Simulation summary

With PBEsol, we obtain for K2SeCl4I2 [#139] an E_f of -1.1 eV atom⁻¹. Calculations on In2O3 [#12] with MACE-MPA-0 (machine-learned potential) yield a cell volume per atom of 13 Å3/atom. As measured, In2O3 (R-3c) has a volume of 12.61 Å³/atom (diffraction). Calculations on Pd2TiZrSi2 [#160] with SevenNet-0+D3(BJ) (machine-learned potential) (remark: without LO-TO splitting) yield a highest Γ-point phonon frequency of 290 1/cm. Calculations on alpha-Ta2C [P-3m1] (+2.25% shear strain between [1-100] and [0001]) with LDA yield an average electron speed at the Fermi level of 3.975 10⁵ m/s, an elastic strain energy of 2.607 meV atom⁻¹ and a shear stress of 2.567 GPa.